Calculated properties

At the PET-OMat-S+D3(BJ) (machine-learned potential) level, P2Se [P21/m] shows a polycrystalline shear modulus in the Voigt-Reuss-Hill approximation of 30.23 GPa, an isotropic Young's modulus in the Voigt–Reuss–Hill (VRH) scheme of 70.86 GPa and a Poisson's ratio (Voigt–Reuss–Hill average) of 0.172. At the Tersoff (force field) level, tetragonal SiC [P4_2/mnm] (ε = -3% along [100], all other strain components zero) shows a strain energy Es of 12.32 meV per atom and a uniaxial stress (+ tensile, − compressive) of -12.65 GPa. At the hybrid DFT (HSE06) level, orthorhombic GaAl3N3P [Amm2] (remark: doubtful: it includes the strain energy of another functional's geometry) shows a heat of formation of -0.87 eV per atom. According to HSE12s, orthorhombic TaNb2Mo [Immm] (in the HfNb2Mo lattice) has a theoretical band-gap energy of 0.00 eV. At the PET-OMat-S+D3(BJ) (machine-learned potential) level, Ti4Ni4In2SbAs [I-4] shows a lowest optical-branch frequency at the BZ center (negative for an imaginary mode) of 105.2 cm^-1. At the DFT (LDA) level, cubic LiYAuIn [F-43m] shows a cell volume per atom of 18.7 Å^3/atom. According to DFT-PBEsol, Pd5Ni [P4/mmm] has a second-order elastic constant C13 of 180.7 GPa, a second-order elastic constant C33 of 245.4 GPa, a second-order elastic constant C44 of 100.8 GPa, a largest local magnetic moment (spin contribution) of 0.915 μB, a Poisson's ratio (Voigt–Reuss–Hill average) of 0.352 and a longitudinal sound velocity vl (polycrystalline) of 4.998 km s⁻¹. Experiment gives unstrained AgGaO2 (Pna21) a volume of 13.59 Å³/atom (293 K, diffraction). According to PET-OMAD-S (machine-learned potential), alpha-AgGaO2 [R-3m] (-2% biaxial strain in the (0001) plane) has a cell volume per atom of 11.5 Å^3/atom.